First-principles data

formula, space group, case, theory, remark, volume [Å³/atom], measured
Hf2VW, Fm-3m, -, r²SCAN, doubtful, 18.5, -
Li2CdSnSe2Te2, C2, -, AM05, -, 29.1, -
BaAuSn, P63/mmc, -0.75% (11-20) biaxial strain, PET-MAD-S 1.6 (machine-learned potential), -, 31.4, -
BaPtGaSn2, Fmm2, -, HSE12s, -, 25.1, -
ordered In0.5Ga0.25Al0.25Sb, I-4, -, r²SCAN, -, 32.0, -
ordered LaW2Si1.5Ge0.5C, I4mm, -, PET-OMAD-S (machine-learned potential), -, 16.2, -
RbSc2Cl7, Cmmm, -1.5% biaxial strain in the (001) plane, PBEsol, -, 25.0, -
HfTi2Zn3, P-3m1, -, PBEsol, -, 15.7, -
MnNiO2, Cmmm, -, N12, -, 9.2, -
SbSeCl, P63mc, -, LDA, -, 26.2, -
Ba3InO, Pm-3m, -, BLYP, -, 35.8, -
Zr2Ni2Sn, Cmmm, -, LDA, -, 16.6, Zr2Ni2Sn (P4/mbm): volume 17.05 Å³/atom (diffraction)
SrRuTeO6, P312, at 10 GPa, vdW-DF2, -, 13.7, -
KGeO6I, P312, -, r²SCAN, -, 14.7, -
In2AlAs2Sb, I-4m2, at 3 GPa, PET-MAD-S 1.6 (machine-learned potential), -, 27.0, -
ZnAu2Al, P4/mmm, -, r²SCAN+SOC, -, 15.7, -
Ba2CuO3, Immm, uniaxially strained by -0.5% along [001], r²SCAN+rVV10, -, 16.7, -
TiAg3, P63/mmc, -1% (0001) biaxial strain, HSE03, doubtful, 17.5, -
yttrium orthoscandate, Imma, -, SevenNet-0 (machine-learned potential), -, 12.9, -
HgZnCdSe3, Cc, -, PET-OMat-S (machine-learned potential), -, 27.9, -
Ag3Cu, I4/mmm, -, PET-OMat-S (machine-learned potential), -, 16.4, -
K3NbO4, Imm2, -, LDA, -, 20.1, -
ordered ZnS0.5Se0.5, P-4m2, at p = 1.5 GPa, Stillinger-Weber (force field), -, 21.0, -
RbBaHgSb, F-43m, -, r²SCAN, -, 37.8, -